formula  symmetry  case  experimental value  method  remark  result
D019 YAl3  P63/mmc  -  -  LDA  without LO-TO splitting  highest zone-center phonon frequency 340 cm⁻¹
BaSrZrTiO6  Pmm2  -  -  rSCAN  -  mean electron effective mass 2.21 electron masses
RbOH  P21/m  -  -  PET-OMAD-S (machine-learned potential)  -  volume 16 Å³ per atom
Pb2HgS2Te  P3m1  -  -  r2SCAN  -  volume 31 Å³ per atom
ordered Sn0.2Si0.8C  R3m  at p = 3 GPa  -  PBE  -  volume 11 Å³ per atom
AuPSn2O6  Pmm2  -  -  PBE+D3(BJ)  -  theoretical smallest direct gap 0.639 eV
MoTe2  -  nanosheet, strained -0.8% along both in-plane axes  -  WC  -  density of states within about 0.2 eV of the Fermi level 0.223 states/eV per atom; energy relative to the unstrained cell 1.837 meV/atom; mean in-plane stress, positive in tension -1.013 N/m
K2Cu2SeTe  P4mm  -  -  r2SCAN  -  formation energy -0.7 eV per atom
Cd3Zn2S5  R3m  -  -  PBE  -  theoretical band gap 1.2 eV
CsRbFCl  P4mm  -  -  SevenNet-l3i5 (machine-learned potential)  -  formation energy -2.3 eV per atom
PbZnTe2  I4/mcm  at p = 4 GPa  -  PBEsol  -  change in volume -6.823 %
KLaHf2O6  P4/mmm  -  -  r²SCAN+D3(BJ)-ATM  -  lowest optical phonon at the zone centre (negative if imaginary) -49.37 cm⁻¹
CdI2-type MgBr2  P-3m1  +1% biaxial strain parallel to (0001)  unstrained MgBr2 (P-3m1): band gap 8.2 eV  PBE+D3(BJ)  -  theoretical smallest direct gap 4.239 eV
Fe2Co3Pt3  P-4m2  -0.8% biaxial strain parallel to (001)  -  PBE  -  net magnetic moment 1.5 μB per atom
MgGePBi  R3m  -  -  PBE  -  volume 26 Å³ per atom
Cu3NbSe2S2  Cmm2  -1% biaxial strain parallel to (001)  -  LDA  -  theoretical smallest direct gap 1.905 eV
VSiC2  P63mc  at 5 GPa  -  PBEsol  -  volume 11 Å³ per atom
SnTiSe4  I-4  -  -  PBE  -  hole mass (harmonic mean over directions) 0.705 m_e
Sr2AgO6I  Fm-3m  -  -  PBE  doubtful  longitudinal speed of sound in a polycrystal 4.419 km/s; transverse speed of sound in a polycrystal 1.502 km/s; elastic Debye temperature 206.2 K
HgZnSSe  R3m  -  -  PBEsol  -  bulk modulus 62 GPa
Sr2Sn2Se3Te3  Cm  in the Ca2Sn2Se3Te3 lattice  -  PBE  -  density of states within about 0.2 eV of the Fermi level 0.178 states/eV per atom
2H-AlN  -  -0.5% [0001] uniaxial strain  unstrained AlN (P63mc): volume 10.43 Å³/atom (diffraction)  PBEsol  -  volume 10 Å³ per atom
SiO2  Ima2  -1% biaxial strain parallel to (001)  -  CHGNet 0.3.0 (machine-learned potential)  -  energy relative to the unstrained cell 1.048 meV/atom; mean in-plane stress, positive in tension -0.922 GPa
cubic SrRuO3  Pm-3m  at 10 GPa  SrRuO3 (Pnma) at ambient pressure: volume 12.08 Å³/atom (diffraction)  MACE-MPA-0 (machine-learned potential)  -  volume 12 Å³ per atom
CoSb2  Pnnm  -3% biaxial strain parallel to (010)  -  PBEsol  -  density of states within about 0.2 eV of the Fermi level 0.275 states/eV per atom; energy relative to the unstrained cell 30.82 meV/atom; mean in-plane stress, positive in tension -8.792 GPa
TiSn2SiO8  P3m1  at p = 4 GPa  -  PBEsol  -  theoretical band gap 3.4 eV
Ga4TeSe3  P3m1  -1% biaxial strain in the (0001) plane  -  RPBE+D3  -  theoretical band gap 0.7 eV
CsCdI2Br  Pmmm  -1.2% uniaxial strain along [010]  -  HSE06@PBE  -  theoretical smallest direct gap 2.289 eV
TiPdNi2Si4  Pm  +3.6% shear strain between [001] and [010]  -  PBEsol  -  mean distance to the nearest neighbour 2.377 Å; shortest distance from Ni to its first shell of neighbours 2.327 Å; longest distance from Ni to its first shell of neighbours 2.964 Å
Cd4SSeTe2  P2/m  -  -  PBE  -  mean distance from the Cd site to its 6 nearest neighbours 2.943 Å
KCaZrBiO6  F-43m  -  -  PBEsol  -  mean electron effective mass 0.34 electron masses
AuCuSn2  Pnnm  +2% [001] uniaxial strain  -  CHGNet 0.3.0 (machine-learned potential)  -  volume 22 Å³ per atom